compound; space group; case; functional; remark; result; expt.
Al2Cu; P-3m1; -; DFT-LDA; -; near-Fermi-level density of states (DOS, window half-width ≈ 0.4 eV) 0.253 states/eV per atom; -
tetragonal HfO₈SiTiZr; I-4m2; -; GGA-PBE; -; electron band mass 1.62 m_e; -
1T-TiSe2; P-3m1; sheet, 1 layer; DFT-LDA; doubtful: it includes the strain energy of another functional's geometry; E_f -1.08 eV atom⁻¹; -
zinc-blende GeSi; F-43m; (110) slab, 9.9 Å film with H-terminated surfaces; HSE06@PBE; -; EA 3.15 eV; -
MoWSi4; Cmmm; -; GGA-PBEsol; -; atomic volume 13.3 A^3/atom; -
GaAlAs2; P3m1; (11-20) surface, 8.1 Å film; MACE-MPA-0+D3(BJ) (machine-learned potential); -; γ_surf 0.79 J m⁻²; -
hexagonal AsIn₃N₂; P6₃mc; Si substituting for As (Si_As), 25% Si doping; GGA-PBE; -; "a-axis length 3.742 angstrom; c lattice constant 19.57 angstrom; average of the 4 shortest interatomic distances from the doping site 2.629 angstrom; relative change in mean atomic volume -0.786 %"; -
tetragonal CNb; I4/mmm; -; PET-MAD-S 1.6 (machine-learned potential); -; atomic volume 11.4 A^3/atom; CNb (Fm-3m): volume = 11.16 Å³/atom (diffraction)
monoclinic Cd₅S₂SeTe₂; Cm; -; r²SCAN; -; "a-axis length 7.590 angstrom; lattice constant b 4.382 angstrom; c lattice constant 18.11 angstrom"; -
OZn; -; (10-10) slab, 8.5-Å-thick slab; DFT-LDA; doubtful: it includes the strain energy of another functional's geometry; γ_surf 1.04 J m⁻²; -
WC-type NW; -; (11-20) slab, 7.2-Å-thick slab; DFT-LDA; -; work function φ 4.85 eV; NW (phase not stated): work function = 5 eV (capacitor top electrode material)
hexagonal BiCu₂Sn; P-6m2; neutral Bi-on-Sn antisite defect (Bi_Sn), 32-atom cell, μi = μi(pure element); GGA-PBE; doubtful: it includes the strain energy of another functional's geometry; formation energy E_f 0.35 eV; -
orthorhombic AuKNa₂O₂; Pnnm; -; MACE-MPA-0 (machine-learned potential); -; atomic volume 18.9 A^3/atom; volume = 18.71 Å³/atom (diffraction)
cubic Pb₄SSe₃; Pm-3m; -; r²SCAN; -; calculated energy gap 0.52 eV; -
zinc-blende GaP; F-43m; -; PBE+D3(BJ); -; "Hill-averaged shear modulus GH 50.25 GPa; Young's modulus E in the Hill approximation 126.2 GPa; C11 132.3 GPa; C12 62.97 GPa; C44 64.46 GPa; νH 0.256"; shear modulus = 56.5 GPa, Young's modulus = 140 GPa, C11 = 141.2 GPa (single crystal, 300 K), C12 = 62.03 GPa, C44 = 71.6 GPa (293 K), Poisson's ratio = 0.31 (single crystal)
ZrSiSe; P4/nmm; (100) surface, 9.0 Å film; GGA-PBEsol; -; work function φ 4.55 eV; -